Computed values

| Compound | Space group | System | Method | Remark | Result | lab value |
|---|---|---|---|---|---|---|
| MgLa2SnO6 | R-3 | - | r2SCAN | - | minimum optical phonon frequency ω_min at the Γ point (imaginary modes negative) -29.35 cm-1; mean electronic dielectric constant ε∞ 4.280; static refractive index n(0) averaged over directions 2.069; optical birefringence (extraordinary minus ordinary) -0.076 | - |
| CdAt2 | R-3m | at 2 GPa | optB88-vdW | - | minimum optical phonon frequency ω_min at the Γ point (imaginary modes negative) 42.60 cm-1 | - |
| Ga3AlSb4 | Amm2 | +1.2% uniaxial strain along [001] | SOGGA | - | calculated minimum direct band gap 0.213 eV | - |
| TaAg2Cu3 | P4mm | at 16 GPa | r2SCAN | - | volume 13.2 Å^3/atom | - |
| MgCd3Se3S | R3m | - | PBEsol | - | E_form -0.74 eV atom⁻¹ | - |
| Fe2Co | P-3m1 | - | r2SCAN | - | minimum optical phonon frequency ω_min at the Γ point (imaginary modes negative) 213.8 cm-1 | - |
| MgMoN2 | P63/mmc | +1% uniaxial strain along [0001] | HSE06 | - | volume 9.6 Å^3/atom | unstrained MgMoN2 (P63/mmc): volume = 9.68 Å³/atom (298 K, diffraction) |
| Co3SiAl2 | P4/mmm | - | PET-OMat-S (machine-learned potential) | - | volume 11.3 Å^3/atom | - |
| cubic perovskite CsYbCl3 | - | +2.4% uniaxial strain along [110] | r2SCANh | - | calculated minimum direct band gap 2.219 eV | - |
| V2Pd8NiRu | C2/m | - | PBEsol | - | electronic DOS in a window of about ±0.4 eV centered on the Fermi energy 1.075 states/eV per atom | - |
| ZnHgO2 | C2/c | - | PBEsol | without LO-TO splitting | ω_max(Γ) 606 cm-1 | - |
| platinum diselenide | Fd-3m | on the lattice of PtS2 | HSE06 | - | calculated minimum direct band gap 1.259 eV | - |
| Sr2Si2As3P | C2 | - | PBEsol | - | compression modulus 51 GPa | - |
| Sb2Ga2PAs3 | Pmm2 | - | r2SCAN | - | volume 27.0 Å^3/atom | - |
| B19 TiPt | Pmma | +2% biaxial strain in the (001) plane, other dimensions held | MACE-MPA-0 (machine-learned potential) | - | minimum optical phonon frequency ω_min at the Γ point (imaginary modes negative) 58.71 cm-1 | - |
| BaZn3Al | I4mm | - | PBEsol | - | compression modulus 52 GPa | - |
| ScGaN2 | R-3m | -2% uniaxial strain along [0001] | r2SCAN | - | lattice thermal conductivity (κxx + κyy + κzz)/3 at 300 K 13.76 W/m·K; in-plane (⊥ c) lattice thermal conductivity at 300 K 14.40 W/m·K; phonon thermal conductivity along the c-axis at 300 K 12.48 W/m·K; isotopically pure lattice thermal conductivity κ_pure at 300 K, averaged over x, y and z 13.86 W/m·K | - |
| arsenopyrite-type iridium pernitride | - | +2.4% biaxial strain in the (010) plane | r2SCAN+D3(BJ)-ATM | - | volume 9.5 Å^3/atom | - |
| CaSr4 | R-3m | - | HSE06 | - | volume 54.9 Å^3/atom | - |
| AuAl4Si | P4/mmm | - | HSE06 | - | E_form -0.17 eV atom⁻¹ | - |
| TiV2Au | F-43m | on the lattice of TiV2Ir | r2SCAN | - | mean NN distance 2.623 angstrom; mean distance d_avg of the 8 nearest atoms from the Au site 2.623 angstrom | - |
| indium(III) antimonide | - | - | vdW-DF3-opt1 | - | volume 34.9 Å^3/atom | volume = 34.12 Å³/atom (diffraction) |
| TiCoCu | Cmcm | - | HSE06 | - | E_form -0.08 eV atom⁻¹ | - |
| 3R graphite (carbon) | - | -2.4% biaxial strain in the (0001) plane | rev-vdW-DF2 | - | volume 8.3 Å^3/atom | unstrained C (R-3m): volume = 8.74 Å³/atom (diffraction) |
| Mg4SnSe2Te3 | R3m | - | r2SCAN | - | D_calc 4.981 g/cc; mean NN distance 2.904 angstrom; lattice parameter a 4.128 angstrom; c-axis lattice parameter 51.28 angstrom; mean distance d_avg of the 6 nearest atoms from the Mg site 2.887 angstrom | - |
| Ba3CaAu | Pm-3m | - | vdW-DF-cx | - | volume 48.7 Å^3/atom | - |
| Ta4ON | I-4m2 | - | r2SCAN | - | electronic DOS in a window of about ±0.2 eV centered on the Fermi energy 0.395 states/eV per atom; Drude ħω_p (rms average over x, y and z) 4.839 eV; intraband plasma frequency ωp (E ∥ ab) 5.045 eV; intraband plasma energy for polarisation parallel to the c axis 4.399 eV; direction-averaged ρλ 12.36 10⁻¹⁶ Ω m²; (ρλ)_ab 12.02 10⁻¹⁶ Ω m² | - |
| Ga4Sb3P | P-43m | - | AM05+SOC | - | electronic DOS in a window of about ±0.2 eV centered on the Fermi energy 0.029 states/eV per atom | - |
| MgHe2TiF6 | Fm-3m | - | r2SCAN | - | minimum optical phonon frequency ω_min at the Γ point (imaginary modes negative) 72.34 cm-1; mean electronic dielectric constant ε∞ 2.181; static refractive index n(0) averaged over directions 1.477; optical birefringence (extraordinary minus ordinary) 0.000 | - |
| Co2SbAsO2 | P21 | - | PBEsol | - | transverse acoustic velocity vT in polycrystalline form 3.155 km s⁻¹; elastic Debye temperature θD 454.2 K | - |
| InAl2P2As | I-4m2 | -4.5% biaxial strain in the (110) plane | r2SCAN | - | strain perpendicular to the (110) plane 4.325 % | - |
| MgIn2Se3S | P1 | - | PBEsol | - | hole effective mass (harmonic mean over directions) 0.353 m_0; GH 15.08 GPa; E_VRH 38.51 GPa; highest zone-center phonon frequency of the computed cell 324.9 cm-1; excess enthalpy over a mechanical mixture of I-4 MgIn2Se4 and I-4 MgIn2S4 1.560 meV per atom; Poisson's ratio (Voigt–Reuss–Hill average) 0.277 | - |